Simulation summary

Task: estimate the PBEsol result for a sheet of MoSTe (P63mc) (2 layers).
Answer: electron work function 3.45 eV

Task: estimate the LDA result for ordered AlP0.5As0.5(11-20) (R3m) (thickness t = 3.9 Å) (remark: doubtful: it includes the strain energy of another functional's geometry).
Answer: surface energy γ 0.80 J/m2

Task: estimate the PET-OMat-S (machine-learned potential) result for Nb7TaC2N2 (Pm).
Answer: volume per atom 14.1 A^3/atom

Task: estimate the HSE03 result for a neutral Ta-on-Cr antisite in CrTaO4 (Cmmm) (under -3% of biaxial strain in the (001) plane ({001} on the underlying tetragonal axes), 24-atom cell) (remark: doubtful: the moment doesn't fit the electron count, so bands are partly filled on this k-mesh).
Answer: computed widest DOS gap near the Fermi level E_F 1.866 eV, computed E_LUMO − E_HOMO 0.000 eV, net spin magnetic moment per cell 9.999 μ_B and largest atomic spin magnetic moment 3.017 μ_B
Experimentally, undoped CrTaO4 (alloy, P42/mnm) has a band gap of 2.82 eV (UV-vis diffuse reflectance).

Task: estimate the r2SCAN result for a neutral O self-interstitial (O_i) in Ta3SbO10 (Pm) (calculated in a cell of 28 atoms).
Answer: computed widest DOS gap near the Fermi level E_F 2.309 eV and computed E_LUMO − E_HOMO 2.309 eV

Task: estimate the PBEsol result for a neutral O interstitial in AlP (Imm2) (under -1% of biaxial strain in the (110) plane, 32-atom cell).
Answer: max. displacement of host atoms 0.455 Å

Task: estimate the PET-MAD-S 1.6 (machine-learned potential) result for a 2D sheet of ordered PtS0.5Te0.5 (R3m) (1L) (remark: doubtful: it includes the strain energy of another functional's geometry).
Answer: formation enthalpy -0.26 eV/atom

Q: What does PBE0@PBE give for wurtzite cadmium(II) telluride(10-10) (thickness t = 4.0 Å)?
A: The computed E_g is 3.09 eV.
Experiment gives CdTe (P63mc) a band gap of 1.47 eV (film, UV-Vis absorption).

Q: What does PBE give for a (110) film of InP (about 10 Å thick, with B for the outermost In)?
A: The electron work function is 5.53 eV.

Task: estimate the PBEsol result for TeSe3 (Cmmm).
Answer: density ρ 6.328 g/cc, avg. NN distance r_NN 2.862 Å, mean Te–neighbor distance (6 nearest neighbors) 2.895 Å and mean Se–neighbor distance (6 nearest neighbors) 2.877 Å

Task: estimate the LAK result for ThHfSi2O8 (I-4m2).
Answer: volume per atom 12.2 A^3/atom

Task: estimate the PBEsol+D3(BJ) result for Te2Se (C2) (remark: doubtful: it relaxed to a cell whose proportions differ from the given one's by over 8%).
Answer: ΔE_mix vs. P3121 Se and P3121 Te -30.87 meV per atom

Q: What does r2SCAN give for hcp elemental lithium (P63/mmc)?
A: The DOS within ~0.4 eV of E_F is 0.429 states/eV per atom.

Task: estimate the PBE result for AlBP2(11-20) (P3m1) (thickness t = 10.5 Å) (remark: doubtful: it includes the strain energy of another functional's geometry).
Answer: surface energy γ 0.44 J/m2

Q: What does PBE give for CrB-type zirconium monosilicide(010) (thickness t = 14.9 Å)?
A: The DOS within ~0.2 eV of E_F is 0.689 states/eV per atom.

Q: What does PBE give for the (11-20) surface of ScInGaN3 (P3m1) (9.5 Å film) (remark: doubtful: the gap is so narrow that the bands may be crossed or inverted)?
A: The computed smallest direct gap is 0.077 eV.

Task: estimate the PBEsol result for Sn2Ir(111) (Fm-3m) (thickness t = 7.3 Å).
Answer: electron work function 4.44 eV

Q: What does PBEsol give for Si-site Al (Al_Si) (next to 4 Si) in CSi3 (P-4m2) (1 of 24 replaced)?
A: The DOS within ~0.4 eV of E_F is 0.237 states/eV per atom.

Q: What does r2SCAN+rVV10 give for bcc indium metal(111) (thickness t = 9.9 Å) (remark: doubtful)?
A: The DOS within ~0.2 eV of E_F is 0.377 states/eV per atom.

Q: What does PBE give for W3Ge2Si4 (C2/m)?
A: The DOS within ~0.4 eV of E_F is 0.187 states/eV per atom.

Task: estimate the HSE06@PBE result for MgPbSe2(11-20) (R-3m) (thickness t = 6.1 Å).
Answer: computed E_g 0.81 eV

Q: What does SCAN give for a 2D sheet of GST-124 (GeSb2Te4) (R3m) (1L) (remark: doubtful)?
A: The E_vac − E_CBM is 4.84 eV.

Task: estimate the PBEsol result for the (0001) facet of tin(IV) oxide (SnO2) (P3221) (thickness t = 6.4 Å) (remark: doubtful: it includes the strain energy of another functional's geometry).
Answer: surface energy γ 0.59 J/m2

Task: estimate the r2SCAN result for gamma-CuTi(100) (P4/nmm) (thickness t = 9.4 Å).
Answer: DOS within ~0.2 eV of E_F 0.799 states/eV per atom